AgCu2GaS4 (I-42m); r2SCAN (remark: metallic, and in good metals electrons carry most of the heat); κ_el at 300 K from the Wiedemann–Franz relation: 16 W/m·K; ratio of bulk modulus to shear modulus: 4.60; longitudinal acoustic velocity: 4.70 km s⁻¹; transverse speed of sound: 1.93 km s⁻¹; average speed of sound: 2.19 km s⁻¹; Debye temp.: 243 K; amorphous limit of the lattice thermal conductivity: 0.66 W/m·K
orthorhombic VW (Cmmm); r2SCAN (remark: metallic, and in good metals electrons carry most of the heat); κ_el at 300 K from the Wiedemann–Franz relation: 82 W/m·K; ratio of bulk modulus to shear modulus: 3.16; longitudinal acoustic velocity: 5.22 km s⁻¹; transverse speed of sound: 2.46 km s⁻¹; average speed of sound: 2.77 km s⁻¹; Debye temp.: 338 K; amorphous limit of the lattice thermal conductivity: 0.95 W/m·K
tetragonal La2AuAl7 (P4mm); r2SCAN (remark: metallic, and in good metals electrons carry most of the heat); κ_el at 300 K from the Wiedemann–Franz relation: 18 W/m·K; ratio of bulk modulus to shear modulus: 1.73; longitudinal acoustic velocity: 5.27 km s⁻¹; transverse speed of sound: 3.01 km s⁻¹; average speed of sound: 3.34 km s⁻¹; Debye temp.: 360 K; amorphous limit of the lattice thermal conductivity: 0.82 W/m·K
Rh3Zn2Sb (P-3m1); r2SCAN (remark: metallic, and in good metals electrons carry most of the heat); Wiedemann–Franz estimate of the electron thermal conductivity in PBEsol at 300 K: 38 W/m·K; ratio of bulk modulus to shear modulus: 3.85; longitudinal acoustic velocity: 4.85 km s⁻¹; transverse speed of sound: 2.13 km s⁻¹; average speed of sound: 2.41 km s⁻¹; Debye temp.: 294 K; amorphous limit of the lattice thermal conductivity: 0.85 W/m·K
trigonal molybdenum hemicarbide (Mo2C) (P-3m1); r2SCAN (remark: metallic, and in good metals electrons carry most of the heat); κ_el at 300 K from the Wiedemann–Franz relation: 59 W/m·K; ratio of bulk modulus to shear modulus: 1.88; longitudinal acoustic velocity: 7.33 km s⁻¹; transverse speed of sound: 4.09 km s⁻¹; average speed of sound: 4.55 km s⁻¹; Debye temp.: 584 K; amorphous limit of the lattice thermal conductivity: 1.6 W/m·K [experimental value: Mo2C (Pbcn): longitudinal speed of sound = 6.906 km/s (polycrystal, ultrasonic pulse-echo), transverse speed of sound = 3.905 km/s (polycrystal, ultrasonic pulse-echo), mean speed of sound = 4.343 km/s (polycrystal, ultrasonic pulse-echo); Mo2C (α, orthorhombic, Pbcn): Debye temperature = 473 K (calorimetric, counted per Mo atom only; nominal composition Mo0.65C0.35)]
tetragonal BaMg2AgAu (I4mm); r2SCAN (remark: metallic, and in good metals electrons carry most of the heat); κ_el at 300 K from the Wiedemann–Franz relation: 49 W/m·K; ratio of bulk modulus to shear modulus: 2.60; longitudinal acoustic velocity: 3.23 km s⁻¹; transverse speed of sound: 1.63 km s⁻¹; average speed of sound: 1.83 km s⁻¹; Debye temp.: 184 K; amorphous limit of the lattice thermal conductivity: 0.41 W/m·K
Sc4Rh7Ge6 (Im-3m); r2SCAN (remark: metallic, and in good metals electrons carry most of the heat); κ_el at 300 K from the Wiedemann–Franz relation: 17 W/m·K; ratio of bulk modulus to shear modulus: 1.78; longitudinal acoustic velocity: 5.91 km s⁻¹; transverse speed of sound: 3.35 km s⁻¹; average speed of sound: 3.73 km s⁻¹; Debye temp.: 442 K; amorphous limit of the lattice thermal conductivity: 1.1 W/m·K
cubic TaW7 (Im-3m); r2SCAN (remark: metallic, and in good metals electrons carry most of the heat); κ_el at 300 K from the Wiedemann–Franz relation: 170 W/m·K; ratio of bulk modulus to shear modulus: 2.14; longitudinal acoustic velocity: 5.15 km s⁻¹; transverse speed of sound: 2.76 km s⁻¹; average speed of sound: 3.08 km s⁻¹; Debye temp.: 364 K; amorphous limit of the lattice thermal conductivity: 0.93 W/m·K
NdRh2P2 (P4/nmm); r2SCAN (remark: metallic, and in good metals electrons carry most of the heat); κ_el at 300 K from the Wiedemann–Franz relation: 15 W/m·K; ratio of bulk modulus to shear modulus: 2.30; longitudinal acoustic velocity: 5.67 km s⁻¹; transverse speed of sound: 2.98 km s⁻¹; average speed of sound: 3.33 km s⁻¹; Debye temp.: 389 K; amorphous limit of the lattice thermal conductivity: 1.0 W/m·K
NiPdP (P-62m); r2SCAN (remark: metallic, and in good metals electrons carry most of the heat); κ_el at 300 K from the Wiedemann–Franz relation: 18 W/m·K; ratio of bulk modulus to shear modulus: 6.81; longitudinal acoustic velocity: 5.08 km s⁻¹; transverse speed of sound: 1.78 km s⁻¹; average speed of sound: 2.02 km s⁻¹; Debye temp.: 260 K; amorphous limit of the lattice thermal conductivity: 0.89 W/m·K
trigonal Ta3MoGa2C2 (P3m1); r2SCAN (remark: metallic, and in good metals electrons carry most of the heat); κ_el at 300 K from the Wiedemann–Franz relation: 27 W/m·K; ratio of bulk modulus to shear modulus: 1.80; longitudinal acoustic velocity: 5.50 km s⁻¹; transverse speed of sound: 3.11 km s⁻¹; average speed of sound: 3.46 km s⁻¹; Debye temp.: 427 K; amorphous limit of the lattice thermal conductivity: 1.1 W/m·K
cubic Li2CdSn (Fm-3m); r2SCAN (remark: metallic, and in good metals electrons carry most of the heat); κ_el at 300 K from the Wiedemann–Franz relation: 28 W/m·K; ratio of bulk modulus to shear modulus: 2.34; longitudinal acoustic velocity: 3.39 km s⁻¹; transverse speed of sound: 1.77 km s⁻¹; average speed of sound: 1.98 km s⁻¹; Debye temp.: 222 K; amorphous limit of the lattice thermal conductivity: 0.55 W/m·K
tetragonal FeCoRh4Ga2 (P4/mmm); r2SCAN (remark: metallic, and in good metals electrons carry most of the heat); Wiedemann–Franz estimate of the electron thermal conductivity in PBEsol at 300 K: 110 W/m·K; ratio of bulk modulus to shear modulus: 2.12; longitudinal acoustic velocity: 5.84 km s⁻¹; transverse speed of sound: 3.14 km s⁻¹; average speed of sound: 3.51 km s⁻¹; Debye temp.: 442 K; amorphous limit of the lattice thermal conductivity: 1.2 W/m·K
tetragonal ZrCuGe (I4/mmm); r2SCAN (remark: metallic, and in good metals electrons carry most of the heat); κ_el at 300 K from the Wiedemann–Franz relation: 55 W/m·K; ratio of bulk modulus to shear modulus: 1.64; longitudinal acoustic velocity: 5.75 km s⁻¹; transverse speed of sound: 3.34 km s⁻¹; average speed of sound: 3.70 km s⁻¹; Debye temp.: 435 K; amorphous limit of the lattice thermal conductivity: 1.1 W/m·K
CrB-type ThRh; r2SCAN (remark: metallic, and in good metals electrons carry most of the heat); κ_el at 300 K from the Wiedemann–Franz relation: 53 W/m·K; ratio of bulk modulus to shear modulus: 5.37; longitudinal acoustic velocity: 3.52 km s⁻¹; transverse speed of sound: 1.36 km s⁻¹; average speed of sound: 1.54 km s⁻¹; Debye temp.: 161 K; amorphous limit of the lattice thermal conductivity: 0.43 W/m·K
tetragonal YCuGa5 (P4/mmm); r2SCAN (remark: metallic, and in good metals electrons carry most of the heat); κ_el at 300 K from the Wiedemann–Franz relation: 35 W/m·K; ratio of bulk modulus to shear modulus: 2.21; longitudinal acoustic velocity: 4.37 km s⁻¹; transverse speed of sound: 2.32 km s⁻¹; average speed of sound: 2.59 km s⁻¹; Debye temp.: 295 K; amorphous limit of the lattice thermal conductivity: 0.73 W/m·K